DFT results

HSE06 hybrid DFT run on interstitial hydrogen in amorphous indium gallium oxide (In:Ga = 3:1), simulation cell of 180 atoms, sample ID 2 (remark: a learned potential made the glass; the activation energy is too high, to judge by measurements) finished: E_m (long-range, from the deepest site), q = +1 = 1.25 eV
B2GP-PLYP-D3(BJ)//ωB97X-D3(BJ) run on the gas-phase dissociative ionization e⁻ + SiFClBr2 → SiClBr2 + F⁺ + 2 e⁻ (remark: not checked against measurements) finished: thermochemical threshold E_th(0 K) = 23.75 eV
ωB97M-V//r²SCAN+rVV10 run on amorphous Al2O3 with 7.2 OH per 100 Å² of surface, reaction O-H* + Hf(NO3)4 → O-Hf(NO3)3* + HNO3, lateral cell area: 1.11 nm² (remark: r2SCAN+rVV10 missed its lab check on barriers; includes a surface proton's move; one patch of a glass that a learned potential made; other bonds change too; the slab has a lower form) finished: reaction barrier from the adsorbed state = 1.11 eV
r²SCAN ΔSCF run on α-quartz SiO2 [#154], C replacing Si next to interstitial Li (C_Si–Li_i), charge -1, atom: C with 2 O at 1.33 to 1.36 Å, part of the defect (remark: such values missed their lab check) finished: ΔE_B(C 1s) relative to C_Si (q = 0) = -5.68 eV, C 1s initial-state CLS vs. C_Si (q = 0) = -5.34 eV, final-state component of the C 1s CLS (vs. C_Si with q = 0) = -0.34 eV
DD-r²SCAN run on beta-Ga2O3, C replacing O next to N replacing O (CO–NO), most stable geometry for each charge state (remark: not checked against measurements) finished: relaxation volume for q = +1, E_F at the VBM = 6.0 Å³, V_rel (q = +1, E_F = CBM) = 13.2 Å³, rate of change of the formation energy with equibiaxial tensile strain in (001), charge +1, Fermi level at the top of the valence band = -50 meV/%, dE_f/dε (uniaxial stress ∥ [100], tensile ε > 0, q = +1, E_F = E_VBM) = 49 meV/%
r2SCAN meta-GGA run on C [Fd-3m], Mo on C's site, net spin 1 μB at charge +1 and 2 μB at charge 0 (remark: this method missed its lab check) finished: transition level ε(+1/0) measured from the VBM = 0.29 eV, transition level ε(+1/0) measured down from the CBM = 4.07 eV
ωB97X-D3(BJ) run on gaseous GeH3(NMe2), name: (dimethylamino)germane finished: maximum H-Ge-N angle = 112 degrees
r²SCAN+rVV10 run on a free-standing (011) film of 8 cation layers cut from polar orthorhombic (Pca21) HfO2, polar axis c, 1×2 cell, with 3 × (F⁻ added on the positive face and O replaced by F on the negative face) per 74 Å² cell (remark: not checked against measurements; it may have no barrier to the lower form; only metastable) finished: E_vac(P+ face) − E_vac(P− face) = 0.61 eV
r²SCAN on PBEsol geometries run on Mo [#229], In_Mo at the 71° mixed 1/2⟨111⟩ dislocation, slip vector 1/2⟨111⟩ on (110), line sense along ⟨111⟩, one defect per 8.1 Å of dislocation length (remark: this method missed its lab check in other metals) finished: defect–dislocation binding energy, positive for attraction = 0.90 eV
HSE06-D3(BJ)//r²SCAN+rVV10 run on bare AlN(10-10) surface, neutral Si atom on Al's site, 1.23 nm² slab cell (remark: r2SCAN+rVV10 missed its lab check) finished: E_seg(6→surface), negative = favourable = -1.07 eV, segregation energy from the sixth atomic layer to the second atomic layer, negative if favourable = -1.29 eV, subsurface segregation energy from layer 6 to layer 3, negative if favored = -0.45 eV, ΔE_seg (L6 → L4), <0 favourable = -0.47 eV
r²SCAN ΔSCF on r²SCAN+rVV10 geometries run on bare RuAl(110), surface Ru atom (bonded to 6 Al and 4 Ru, and to F of the adsorbate; level with the adsorbate-free surface's top heavy atom) beside reacted XeF2 (split into Xe (on Ru), F (on Al) and F (on Al and Ru)), coverage 1.00 per nm² (remark: its lab check passed, but had no case like this; other products may be lower) finished: Ru 3d5/2 CLS relative to the substrate component = -0.15 eV, Ru 3d5/2 initial-state shift vs. the substrate line = -0.01 eV, final-state component of the Ru 3d5/2 CLS (referenced to the substrate line) = -0.14 eV
r2SCAN meta-GGA run on amorphous indium gallium zinc oxide with an atomic ratio of In:Ga:Zn = 3:2:1, Zn atom (bonded to 4 O; 3.85 Å from the defect) at an O vacancy (charge 0; the missing O was bonded to 2 In and 2 Ga; nearest metals In at 2.1 Å, In at 2.1 Å, Ga at 2.1 Å, Ga at 2.4 Å and In at 3.5 Å) (remark: such values missed their lab check; a learned potential made the glass) finished: QCC C_Q for Zn-67 = 20.4 MHz, EFG asymmetry parameter η = 0.59
GGA-PBEsol run on OH/H-terminated Si(100)-(2×1) (one of each per dimer, all OH on the same side of the dimer row), band of the Si-H stretch of SiH bonded to three Si (one mode per cell) at the reacting site after the step O-H* + HfCl4 → O-HfCl3* + HCl, lateral cell size 1.2 nm² (remark: not checked against measurements; the product may have lower forms; rough, from few k-points) finished: infrared intensity per cell, sum of the two in-plane polarizations = 6.9 km/mol
HSE06 on r²SCAN+rVV10 geometries run on SrTiO3 perovskite with 2 N on O sites and 1 oxygen vacancy per 8 f.u., most stable configuration found, stress-free, Pm symmetry (remark: not checked against measurements) finished: theoretical band gap E_g = 2.70 eV
r²SCAN+rVV10 run on bare (10-10) facet of AlN, etch step Cl2(g) → Cl (on 1 Al and 1 N) + Cl (on 1 Al) (Cl2 breaking its Cl-Cl bond), lateral cell area of 0.93 nm² finished: ZPE correction to the adsorption energy before reaction = 0.03 eV, ZPE(product) − ZPE(separated reactants) = 0.03 eV
r2SCAN meta-GGA run on CaF2 [Fm-3m], vacancy of F, in its lowest form at each charge (remark: not checked against measurements) finished: transition level ε(+1/0) measured from the VBM = 6.45 eV, linear pressure coefficient of ε(+1/0) − E_VBM = 3 meV/GPa, pressure coefficient of E_C − ε(+1/0) = 64 meV/GPa
r²SCAN+rVV10//rev-vdW-DF2 run on reaction Ti(CH3CH(CH3)O)4(g) + 3 SiH3Cl(g) → TiSi2(s) + SiHCl3(g) + 4 CH3C(CH3)O(g) + 6 H2(g) (remark: this method missed its lab check, putting depositions too far uphill) finished: ΔE_rxn (electronic) = 5.65 eV, ΔG at 200 °C with each gas at 1 bar = 0.27 eV, ΔG at 300 °C with each gas at 1 bar = -0.68 eV, ΔG at 400 °C with each gas at 1 bar = -1.63 eV
rev-vdW-DF2 run on SiI3OH(ads) → SiI2OH(ads) + I(ads) on Si-terminated tetragonal WSi2(112) (remark: not checked against measurements) finished: reaction energy with each species adsorbed separately = -1.69 eV
a collision-limit estimate on ωB97M-V//PBE0-D3(BJ) run on gas-phase reaction Ba(dmae)2 → Ba(dmae) + dmae, dmae: 2-dimethylaminoethoxo (remark: not checked against measurements) finished: log10 of an upper bound on the high-pressure rate constant in s⁻¹ at 200 °C = -27.4, log10 of an upper bound on the high-pressure rate constant in s⁻¹ at 300 °C = -18.9, log10 of an upper bound on the high-pressure rate constant in s⁻¹ at 400 °C = -12.9
PBE0-D3(BJ) on r²SCAN+rVV10 geometries run on glassy Si2N2O, reaction Si-O + H2O → Si-OH + H-O of one molecule with one Si-O bond, one site selected for low final-state energy, d(Si–O) = 1.67 Å, ∠Si–O–Si = 89°, attacked Si with 2 O and 2 N neighbors, leaving O with 2 Si (remark: barely checked against measurements; a learned potential made the glass; probably about 0.2 eV too low, to judge by coupled cluster on molecules; the highest of 2 saddles) finished: saddle-point energy (isolated molecule + pristine glass taken as zero) = 1.36 eV, E_act with respect to the molecule's most favorable state next to the bond = 1.32 eV
r2SCAN meta-GGA run on amorphous indium gallium zinc oxide with an atomic ratio of In:Ga:Zn = 1:2:1, O atom (bonded to 1 In and 2 Ga; 3.75 Å from the defect) at an O vacancy (charge 0; the missing O was bonded to 1 In and 2 Ga; nearest metals In at 1.6 Å, Ga at 1.7 Å, Ga at 2.9 Å, In at 3.1 Å and Zn at 3.4 Å) (remark: not checked against measurements; a learned potential made the glass; includes a lasting rearrangement of the glass; with the core hole its sign may differ) finished: initial-state O 1s core-level shift (CLS) from the mean O binding energy in the defect-free film = 0.24 eV, O 1s binding energy shift without final-state effects, relative to the same atom in the absence of the defect = -0.33 eV
LDA on r²SCAN geometries run on GaSb [#216], glide on (111) with slip vector 1/2[1-10], shuffle-type slip plane (remark: not checked against measurements) finished: unstable SFE with out-of-plane relaxation only = 910 mJ/m²
HSE06 hybrid DFT run on zinc blende GaAs, arsenic–gallium divacancy (VAs–VGa), charge -1, spin 1/2, about Cs symmetry, nucleus: As with 4 Ga at 2.45 to 2.46 Å, 6.21 Å from the atom with the most spin, mean of 2 alike (remark: this charge is never the stable one) finished: quadrupole coupling constant e²qQ/h of ⁷⁵As = 6.25 MHz, EFG asymmetry parameter η = 0.63, spin-up minus spin-down electron count in the atom's Voronoi cell = 0.013 electrons, net s-electron spin within the atom's projector augmented-wave sphere = 0.002 electrons, N_p↑ − N_p↓ in the atom's PAW sphere = 0.006 electrons
TASK run on ZrIr [Cmcm] (remark: not checked against measurements) finished: specific Sharvin conductance, (001) plane = 0.360 ×10¹⁵ S/m², specific Sharvin conductance, (100) plane = 0.617 ×10¹⁵ S/m², specific Sharvin conductance, (010) plane = 0.207 ×10¹⁵ S/m², specific Sharvin conductance, (110) plane = 0.610 ×10¹⁵ S/m², specific Sharvin conductance, (101) plane = 0.558 ×10¹⁵ S/m², specific Sharvin conductance, (011) plane = 0.354 ×10¹⁵ S/m²
r2SCAN meta-GGA run on SrSn [Cmcm], axes c < a < b finished: lattice parameter a = 5.093 angstrom, unit cell dimension b = 12.085 angstrom, c-axis length = 4.534 angstrom; vs measured: a = 5.045, b = 12.04, c = 4.494 Å (on the paper's own axes)
r²SCAN+rVV10//rev-vdW-DF2 run on (CH3)3CN* → CH3C(CH3)N* + CH3* on the Si-terminated (10-11) surface of hexagonal MoSi2 (remark: the same calculation in rev-vdW-DF2 missed its lab check) finished: forward barrier E_a,fwd, referenced to the adsorbed reactant = 2.08 eV
r²SCAN on r²SCAN+rVV10 geometries run on glassy Nb2O5, one Ar atom, single-cell bottleneck in a ring containing 7 niobium and 7 oxygen atoms, center-to-nearest-atom distance 1.84 Å in the pristine glass, closest approach 2.46 Å between Ar and O (remark: not checked against measurements; a learned potential made the glass; bonds of the glass change) finished: overall permeation barrier along the optimal minimum-energy path (MEP) through the glass, referenced to the isolated gas species = 2.67 eV, activation energy for diffusion, from the most stable site to the top of the easiest path through the glass = 2.15 eV
r2SCAN meta-GGA run on amorphous indium gallium zinc oxide with an atomic ratio of In:Ga:Zn = 1:3:2, O atom (bonded to 1 In and 2 Ga at 1.81 to 2.31 Å), undefected host, quenched structure no. 4 (remark: such values missed their lab check; a learned potential made the glass; the sign means little, as η is near 1) finished: ¹⁷O quadrupole coupling C_Q (eQV_zz/h) = -5.05 MHz, EFG asymmetry parameter η = 0.97
transition-state theory on r²SCAN+rVV10 run on Cu(111) (clean surface), dicarbonyl(methylcyclopentadienyl)(nitrosyl)molybdenum adsorbed, lateral cell area: 0.88 nm² finished: Arrhenius E_des for intact molecular desorption at 250 °C = 1.22 eV, log10 of the pre-exponential factor for molecular desorption in s⁻¹ at 250 °C = 18.3, log10 of the rate constant for non-dissociative desorption in s⁻¹ at 150 °C = 3.7, log10 of the rate constant for non-dissociative desorption in s⁻¹ at 250 °C = 6.5, log10 of the rate constant for non-dissociative desorption in s⁻¹ at 350 °C = 8.4, log10 of the rate constant for non-dissociative desorption in s⁻¹ at 450 °C = 9.7
HSE06 on r²SCAN+rVV10 geometries run on w-GaN with Zn at 18.8% of the metal sites and charge-balancing vacancies at 6.25% of the N sites, zero stress, single Ga39Zn9N45 SQS, homogeneous polarization switching via the nonpolar h-BN-like phase finished: theoretical band gap E_g (at the transition state) = 1.39 eV
ωB97M-V//ωB97X-D3(BJ) run on silylation channel of the gas-phase MoCl5 + Si2H6 reaction leading to Mo(SiH3)Cl4 + SiH3Cl (remark: not checked against measurements) finished: reaction enthalpy ΔH_r (298 K) = -73.5 kJ mol⁻¹, ΔG of reaction at 100 °C and 1 bar = -76.8 kJ mol⁻¹, ΔG of reaction at 200 °C and 1 bar = -77.2 kJ mol⁻¹, ΔG of reaction at 300 °C and 1 bar = -77.5 kJ mol⁻¹, ΔG of reaction at 400 °C and 1 bar = -77.6 kJ mol⁻¹
ωB97M-V//ωB97X-D3(BJ) run on CClI⁺ formation from gas-phase CHClI (e⁻ + CHClI → CClI⁺ + H + 2e⁻) (remark: not checked against measurements) finished: thermochemical threshold E_th(0 K) = 12.38 eV